{"compound": "hexagonal Ag₂In", "space_group": "#194", "method": "r2SCAN", "volume [Å³ per atom]": 19}
{"compound": "trigonal BePbSSe", "space_group": "#156", "method": "LDA", "energy of formation [eV per atom]": -0.5}
{"compound": "hexagonal W₄GaAlC₂", "space_group": "#187", "method": "PBEsol", "lattice constant a [Å]": 3.004, "lattice constant c [Å]": 13.41, "density [g/cm³]": 13.57, "mean distance to the nearest neighbour [Å]": 2.275, "shortest distance from W to its first shell of neighbours [Å]": 2.114, "longest distance from W to its first shell of neighbours [Å]": 2.114}
{"compound": "Ba2ZrTiO6", "space_group": "P4mm", "method": "PBE", "volume [Å³ per atom]": 14}
{"compound": "hexagonal WS₃", "space_group": "#191", "method": "LDA", "remark": "doubtful: it includes the strain energy of another functional's geometry", "energy relative to the P4/nmm structure [meV/atom]": -6.02}
{"compound": "β-HgS", "space_group": "F-43m", "method": "PBE", "shear modulus (Hill average) [GPa]": 11.95, "Young's modulus (Hill average) [GPa]": 33.37, "elastic constant C44 [GPa]": 19.34, "transverse speed of sound in a polycrystal [km/s]": 1.295, "elastic Debye temperature [K]": 145.2, "experiment": "C44 = 26.4 GPa (β, 300 K); HgS (cinnabar, P3121): transverse speed of sound = 1.27 km/s; HgS (phase not stated): Debye temperature = 152 K (calorimetric, extrapolated to 0 K)"}
{"compound": "trigonal Hf₂TiS₃Se₃", "space_group": "#156", "system": "(0001) biaxial strain, ε = -1.2%", "method": "PBE+D3(BJ)", "strain normal to the (0001) plane [%]": 0.536}
{"compound": "monoclinic WSeO₆", "space_group": "#4", "system": "in the WMoO₆ lattice", "method": "r2SCAN", "remark": "doubtful", "hole mass (harmonic mean over directions) [m_e]": 1.739}
{"compound": "BaFeCoAs2", "space_group": "I-4m2", "system": "-1.2% biaxial strain in the (100) plane", "method": "PBE", "density of states within about 0.2 eV of the Fermi level [states/eV per atom]": 0.565, "energy relative to the unstrained cell [meV/atom]": 2.915, "mean in-plane stress, positive in tension [GPa]": -1.899}
{"compound": "monoclinic Mg₃CdZn₂O₆", "space_group": "#8", "system": "uniaxially strained by -3% along [010]", "method": "MACE-MPA-0 (machine-learned potential)", "energy relative to the unstrained cell [meV/atom]": 4.276, "uniaxial stress, positive in tension [GPa]": -3.597}
{"compound": "trigonal KAlMo₂O₈", "space_group": "#164", "system": "(0001) biaxial strain, ε = -1.2%", "method": "PBE", "theoretical band gap [eV]": 3.9}
{"compound": "R8 Si", "method": "LDA", "volume [Å³ per atom]": 18, "experiment": "Si (Fd-3m): volume = 20.02 Å³/atom (298 K, diffraction)"}
{"compound": "orthorhombic Fe₃PtPd₄Ni₄", "space_group": "#25", "system": "[100], [010] shear strain component = +0.75%", "method": "AM05", "net moment [μB per atom]": 1.1}
{"compound": "tetragonal In₂GaAlN₄", "space_group": "#82", "method": "LAK", "mean electron mass [electron masses]": 0.17}
{"compound": "CdHg2ZnTe4", "space_group": "Pmm2", "method": "PBE", "remark": "without LO-TO splitting", "top optical phonon [cm⁻¹]": 160}
{"compound": "WS₂", "system": "isolated sheet", "method": "PBEsol", "remark": "without LO-TO splitting", "top optical phonon [cm⁻¹]": 438}
{"compound": "trigonal NiZnInSb", "space_group": "#156", "system": "(0001) biaxial strain, ε = +0.5%", "method": "PBEsol", "volume [Å³ per atom]": 19}
{"compound": "orthorhombic TaMo₃As₄", "space_group": "#36", "system": "[001], [010] shear strain component = +6.75%", "method": "r2SCAN", "density of states within about 0.4 eV of the Fermi level [states/eV per atom]": 0.544, "energy relative to the unstrained cell [meV/atom]": 29.95, "shear stress [GPa]": 8.371}
{"compound": "ZrPtS4", "space_group": "P2/m", "method": "PBE+D3(BJ)", "volume [Å³ per atom]": 20}
{"compound": "rhombohedral Li₂MgC₂O₆", "space_group": "#148", "method": "PBEsol", "energy of formation [eV per atom]": -2.0}
{"compound": "ScBSb2", "space_group": "P3m1", "method": "MACE-MPA-0 (machine-learned potential)", "remark": "doubtful: it relaxed to a cell whose proportions differ from the given one's by over 8%", "energy of formation [eV per atom]": 0.1}
{"compound": "RuCuAl2", "space_group": "Cmmm", "method": "SevenNet-l3i5 (machine-learned potential)", "volume [Å³ per atom]": 16}
{"compound": "rhombohedral AgSbTi₂O₆", "space_group": "#146", "method": "PBE", "volume [Å³ per atom]": 14}
{"compound": "ZnSnBr6", "system": "sheet", "method": "LDA+U", "hole mass (harmonic mean over directions) [m_e]": 0.695}